DFT results

a (20-1)-oriented CuHg8Zn7O16 surface (C2/m, No. 12) was studied in r²SCAN, where its surface formation energy equals 0.74 J/m^2.

Ho3Rh9Sn3Si2 (P-62m, No. 189) was studied in r²SCAN (remark: 4f moments left out), where its net magnetic moment μ equals 0.00 μB/atom.

Within r²SCAN, Sr2(O2)F2 (C2/m, No. 12) is found to have a crystal density of 4.38 g cm⁻³, a formation energy with respect to competing phases of 17 meV per atom and an atomization energy per atom of 4.97 eV atom⁻¹.

Within HSE06, Sb2O(SO4)2 (P41212, No. 92) is found to have a calculated Eg^dir of 5.86 eV.

Ti8NiCu3 (P4/mmm, No. 123) was studied in r²SCAN, where its bulk modulus B equals 138 GPa.

Within r²SCAN, RbInMo6Se6 (P-6, No. 174) is found to have an E_f of -0.68 eV atom⁻¹.

Pd3AuSn2 (P-3m1, No. 164) was studied in r²SCAN, where its E_f equals -0.39 eV atom⁻¹.

LiGaSnSe4 (I-4) was studied in DD-r²SCANH with spin-orbit coupling, where its calculated band gap Eg equals 2.90 eV.

ZnMoO4 (P-1) was studied in r²SCAN (remark: without LO-TO splitting), where its top zone-centre optical mode equals 996 cm^-1. Experimentally, ZnMoO4 (P2/c) has a highest zone-centre phonon of 878 cm⁻¹ (powder, FT-Raman).

lanthanum ditelluride (LaTe2) (Pma2, No. 28) was studied in r²SCAN+rVV10, where its crystal density equals 6.81 g cm⁻³, its formation energy with respect to competing phases equals -11 meV per atom, its atomization energy per atom equals 4.72 eV atom⁻¹ and its density of states at the Fermi energy equals 0.09 per eV per atom. Measurements on LaTe2 (Fe2As structure, P4/nmm) find a density of 6.82 g/cm³.

Within r²SCAN, Pd6B (C2/c, No. 15) is found to have a net magnetic moment μ of 0.00 μB/atom.

MnNi4 (I4/m) was studied in revTPSS (remark: the magnetic order is undecided), where its net magnetic moment μ equals 1.17 μB/atom. In the lab, Ni0.8Mn0.2 (alloy) shows a saturation moment per atom of 0.43 μB (96 K, at elevated temperature, not extrapolated to 0 K, magnetization).